Simulation summary

cubic Cs2NaCdF6 in Fm-3m, cubic, +2.4% biaxial strain in the (001) plane | MS1 | average volume per atom: 19.0 A^3/atom
wurtzite AlAs in P63mc, hexagonal | PBEsol | average volume per atom: 22.9 A^3/atom; vs experiment: AlAs (F-43m): volume = 22.67 Å³/atom (diffraction)
KInGe2O6 in C2/c | MACE-MPA-0 (machine-learned potential) | average volume per atom: 14.0 A^3/atom
orthorhombic SrBa3S4 in Cmmm, orthorhombic | PBEsol+D3 | average volume per atom: 30.1 A^3/atom
fluorite-type PtSn2 in Fm-3m | MACE-MPA-0 (machine-learned potential) | average volume per atom: 23.5 A^3/atom; vs experiment: volume = 22.25 Å³/atom (diffraction)
TaNb2Al9 in Fmmm | OFR2 | average volume per atom: 15.6 A^3/atom
trigonal Pb5HgSe3Te3 in P3m1, trigonal | HSE06 | average volume per atom: 30.7 A^3/atom
Ta3W5 in Im-3m | optB88-vdW | average volume per atom: 16.7 A^3/atom
CaCo2Si2 in I4/mmm, +1% uniaxial strain along [110] | r2SCAN | average volume per atom: 14.8 A^3/atom
TiPt2S3Se3 in P3m1 | rVV10 | average volume per atom: 21.1 A^3/atom
hexagonal InCu in P63/mmc, hexagonal | r2SCAN | average volume per atom: 18.6 A^3/atom
orthorhombic Sc2Se3 in Pnma, orthorhombic, +3% biaxial strain in the (001) plane | HSE06 | average volume per atom: 21.8 A^3/atom
rhombohedral In3Ga2As2Bi3 in R3m, rhombohedral | PET-MAD-S 1.6+D3(BJ) (machine-learned potential) | average volume per atom: 31.2 A^3/atom
CsHg2GaSe4 in I222 | r2SCAN | average volume per atom: 33.0 A^3/atom
Mo5Pt3 in Cmmm | PBEsol | average volume per atom: 15.0 A^3/atom
monoclinic CaClI in C2/m, monoclinic, -3% uniaxial strain along [001] | SevenNet-l3i5+D3(BJ) (machine-learned potential) | average volume per atom: 33.2 A^3/atom
orthorhombic InSc2Al2N5 in Imm2, orthorhombic | r2SCAN | average volume per atom: 12.9 A^3/atom
trigonal Mg2CdP2 in P3m1, trigonal | PET-OMAD-S (machine-learned potential) | average volume per atom: 19.6 A^3/atom
monoclinic Zr2S3Te in Pm, monoclinic | HSE06+D3(BJ) | average volume per atom: 23.5 A^3/atom
rhombohedral Ga5N2Sb3 in R3m, rhombohedral | HISS | average volume per atom: 20.9 A^3/atom
rhombohedral Zn5S4Te in R3m, rhombohedral, at 4.5 GPa | HSE06 | average volume per atom: 20.4 A^3/atom
orthorhombic MnAlIn in Imma, orthorhombic | PBEsol (remark: not the ground state) | average volume per atom: 17.9 A^3/atom
tetragonal Ag4SnSb in P4/mmm, tetragonal | rMS-RPBEl | average volume per atom: 20.0 A^3/atom
CrCo2In in Fm-3m | r2SCAN+rVV10 | average volume per atom: 12.9 A^3/atom
orthorhombic Rb2CaI3Cl in Immm, orthorhombic | LDA | average volume per atom: 39.3 A^3/atom
tetragonal FeBe3 in P4/mmm, tetragonal, -0.8% uniaxial strain along [110] | MACE-MPA-0 (machine-learned potential) (remark: not the ground state) | average volume per atom: 8.1 A^3/atom
tetragonal TiMo7 in P4/mmm, tetragonal | HSE06 | average volume per atom: 15.4 A^3/atom
orthorhombic Ba2SrO3 in Immm, orthorhombic, -1.5% uniaxial strain along [010] | SevenNet-0 (machine-learned potential) | average volume per atom: 20.5 A^3/atom
cubic Pt3Rh in Pm-3m, cubic, at 4 GPa | r2SCAN | average volume per atom: 14.7 A^3/atom
orthorhombic InGaPSb in Pmm2, orthorhombic | r2SCAN | average volume per atom: 27.1 A^3/atom
tetragonal TaPt4 in I4/m, tetragonal | PBEsol | average volume per atom: 15.3 A^3/atom
Cd2SSe in P-4m2 | optB86b-vdW | average volume per atom: 27.2 A^3/atom